HSE06 predicts that Cs2PdBr4 (space group P42/mnm) has a computed smallest direct gap of 2.68 eV.
r²SCAN+rVV10 gives RbSiN₂H (space group Pca2₁) a computed smallest direct gap of 3.98 eV.
r²SCAN+rVV10 predicts that SrCaPdO$_{3}$ (space group No. 44) has a computed smallest direct gap of 1.05 eV.
r2SCAN gives diopside (CaMgSi2O6) (space group C2/c) a computed smallest direct gap of 5.96 eV.
r2SCAN gives NbIBr (space group F-43m) a computed smallest direct gap of 1.50 eV.
HSE06 predicts that BaPb(OH)$_{4}$ (space group No. 3) has a computed smallest direct gap of 4.32 eV.
HSE06 predicts that cristobalite-type phosphoryl nitride (space group No. 24) has a computed smallest direct gap of 7.25 eV.
r2SCAN gives Y$_{10}$Mg$_{11}$Ga$_{12}$O$_{44}$ (space group No. 2) a computed smallest direct gap of 3.69 eV.
HSE06 predicts that HfNH (space group No. 166) has a computed smallest direct gap of 3.01 eV.
r2SCAN predicts that tetragonal LaOCl (space group P4/nmm) has a computed smallest direct gap of 4.56 eV.
HSE06 gives Ba3Ti2SnO9 (space group P-3m1) a computed smallest direct gap of 4.16 eV.
When PbSe0.5Te0.5 (alloy, Fm-3m) is measured, the band gap is 0.3 eV (300 K, optical gap). HSE06 predicts that Pb$_{2}$TeSe (space group No. 166) has a computed smallest direct gap of 0.94 eV.
r²SCAN+rVV10 predicts that LiYTe$_{2}$ (space group No. 156) has a computed smallest direct gap of 2.52 eV.
r2SCAN predicts that Ba5Al4HfO13 (space group P63/mmc) has a computed smallest direct gap of 2.63 eV.
HSE06 predicts that Ba$_{2}$PbZrO$_{6}$ (space group No. 225) has a computed smallest direct gap of 3.87 eV.
HSE06 predicts that NaLiAl$_{2}$O$_{4}$ (space group No. 166) has a computed smallest direct gap of 7.43 eV, a crystal density of 3.54 g/cm3 and an energy above the lowest-energy combination of other phases of 27 meV per atom.